When CdI2-type PdTe₂ is calculated with PBEsol, the lattice parameter along the a axis is 4.034 Å, the cell length c is 5.086 Å, the mass density is 8.376 g/cm^3, the mean nearest-neighbor separation is 2.697 Å and the shortest nearest-neighbor distance is 2.697 Å. Experimentally, it has a = 4.036, c = 5.128 Å (CdI2 type) and a density of 8.3 g/cm³ (Cd(OH)2 (C6) type, single crystal, X-ray density).

We ran r²SCAN on MoPt2-type Ni₂V and found that its lattice parameter along the a axis is 2.503 Å, its b is 3.531 Å, its cell length c is 7.537 Å, its mass density is 8.394 g/cm^3, its mean nearest-neighbor separation is 2.494 Å and its shortest nearest-neighbor distance is 2.491 Å. When it is measured, a = 2.559, b = 3.549, c = 7.641 Å (diffraction, on the paper's own axes).

When thallium at the mercury position in rhombohedral HgMgS₂ [R3m, #160] (in-plane biaxial strain of +1.5%, (0001) orientation (pseudocubic {111}), 1-in-7 substitution) is calculated with PBEsol, the lattice parameter along the a axis is 4.158 Å, the cell length c is 19.69 Å, the doped-site bond distance d_avg, averaged over the 4 nearest neighbours is 2.669 Å and the relative variation of the volume per atom is 0.976 %.

We ran PBEsol on phosphorus at the sulfur position in B1 BaS (1 of 16 replaced) and found that its lattice parameter along the a axis is 6.370 Å, its doped-site bond distance d_avg, averaged over the 6 nearest neighbours is 3.218 Å and its relative variation of the volume per atom is 0.399 %.

When Cl substituting for B (site 1 of 2) in NbMoB4 [Pmmm] (1 in 16) is calculated with PBEsol, the lattice parameter along the a axis is 3.103 Å, the b is 3.315 Å, the cell length c is 5.522 Å, the doped-site bond distance d_avg, averaged over the 3 nearest neighbours is 2.225 Å and the relative variation of the volume per atom is 6.799 %.

We ran PBE+D3(BJ) on tellurium at the bismuth position (site 3 of 4) in monoclinic Bi₄I₃Br [Cm, #8] (1 of 12 replaced) and found that its lattice parameter along the a axis is 14.62 Å, its b is 4.374 Å, its cell length c is 10.34 Å, its doped-site bond distance d_avg, averaged over the 5 nearest neighbours is 3.132 Å and its relative variation of the volume per atom is -0.183 %.

We ran PBEsol on Ta2NbGe6 [C222] and found that its lattice parameter along the a axis is 4.937 Å, its b is 8.551 Å and its cell length c is 6.753 Å.

We ran PBE+D3(BJ) on Br substituting for Se in WVS3Se [P3m1] (1 in 4) and found that its lattice parameter along the a axis is 3.174 Å, its cell length c is 12.13 Å, its doped-site bond distance d_avg, averaged over the 3 nearest neighbours is 2.539 Å and its relative variation of the volume per atom is 0.053 %.

When cubic GaAuLi₂ [F-43m, #216] is calculated with r²SCAN, the lattice parameter along the a axis is 6.163 Å. Experiment gives it a = 6.188 Å.

We ran r²SCAN+D3(BJ) on arsenic at the sulfur position (site 2 of 4) in rhombohedral MoTiS₄ [R3m, #160] (1 of 16 replaced) and found that its lattice parameter along the a axis is 3.251 Å, its doped-site bond distance d_avg, averaged over the 3 nearest neighbours is 2.557 Å and its relative variation of the volume per atom is -0.567 %.

When C substituting for N (site 3 of 3) in In2Ga4N3As3 [P3m1] (16.7% C) is calculated with PBE, the lattice parameter along the a axis is 3.708 Å, the cell length c is 18.93 Å, the doped-site bond distance d_avg, averaged over the 4 nearest neighbours is 2.175 Å and the relative variation of the volume per atom is -0.649 %.

We ran PBE on Ag6ZnIn [P4/mmm] and found that its lattice parameter along the a axis is 4.174 Å and its cell length c is 8.283 Å.

When mercury at the indium position (site 1 of 3) in trigonal GaIn₃Te₂Se₂ [P3m1, #156] (16.7% Hg substitution) is calculated with PBE+D3(BJ), the lattice parameter along the a axis is 4.095 Å, the cell length c is 16.76 Å, the doped-site bond distance d_avg, averaged over the 4 nearest neighbours is 2.787 Å and the relative variation of the volume per atom is -1.495 %.

We ran LDA on trigonal SnSi₅C₆ [P3m1, #156] and found that its lattice parameter along the a axis is 3.139 Å and its cell length c is 15.49 Å.

We ran r²SCAN on As substituting for Te in PbCdSTe [R3m] (14.3% As) and found that its lattice parameter along the a axis is 4.215 Å, its cell length c is 20.82 Å, its doped-site bond distance d_avg, averaged over the 6 nearest neighbours is 2.915 Å and its relative variation of the volume per atom is -1.697 %.

We ran PBEsol on orthorhombic Al₄Cu₂CoIr [Cmm2, #35] and found that its lattice parameter along the a axis is 5.020 Å, its b is 7.953 Å and its cell length c is 5.098 Å.

When substitutional scandium (11-fold site) in hexagonal Ti [P6/mmm, #191] (11.1% Sc substitution) is calculated with r²SCAN, the lattice parameter along the a axis is 4.613 Å, the cell length c is 2.868 Å, the doped-site bond distance d_avg, averaged over the 11 nearest neighbours is 2.922 Å and the relative variation of the volume per atom is 3.442 %.

When CsCl-type RuTi is calculated with PBEsol, the lattice parameter along the a axis is 3.044 Å, the mass density is 8.766 g/cm^3, the mean nearest-neighbor separation is 2.636 Å and the mean bond length at the Ru site for 8-fold coordination is 2.636 Å. In experiments on it, a = 3.06 Å.

We ran rev-vdW-DF2 on hexagonal CrWSe₄ [P-6m2, #187] and found that its lattice parameter along the a axis is 3.254 Å and its cell length c is 12.91 Å.

When Hg substituting for Al (site 3 of 6) in GaAl6P7 [Cm] (1 in 18) is calculated with r²SCAN, the lattice parameter along the a axis is 16.94 Å, the b is 3.876 Å, the cell length c is 9.518 Å, the doped-site bond distance d_avg, averaged over the 4 nearest neighbours is 2.521 Å and the relative variation of the volume per atom is 0.884 %.

We ran PBEsol on Au substituting for Cd in zinc-blende CdTe [F-43m] (1 in 16) and found that its lattice parameter along the a axis is 6.466 Å, its doped-site bond distance d_avg, averaged over the 4 nearest neighbours is 2.705 Å and its relative variation of the volume per atom is -1.040 %.

We ran PBE on substitutional platinum in bcc Fe (1 of 32 replaced) and found that its lattice parameter along the a axis is 2.854 Å, its doped-site bond distance d_avg, averaged over the 8 nearest neighbours is 2.533 Å and its relative variation of the volume per atom is 2.608 %.

We ran PBE+D3(BJ) on tantalum at the molybdenum position in hexagonal MoWS₂Te₂ [P-6m2, #187] (1 of 4 replaced) and found that its lattice parameter along the a axis is 3.318 Å, its cell length c is 12.82 Å, its doped-site bond distance d_avg, averaged over the 6 nearest neighbours is 2.467 Å and its relative variation of the volume per atom is 0.248 %.

When monoclinic AlYGaScN₄ [Pm, #6] is calculated with r²SCAN, the lattice parameter along the a axis is 5.135 Å, the b is 3.402 Å and the cell length c is 6.084 Å.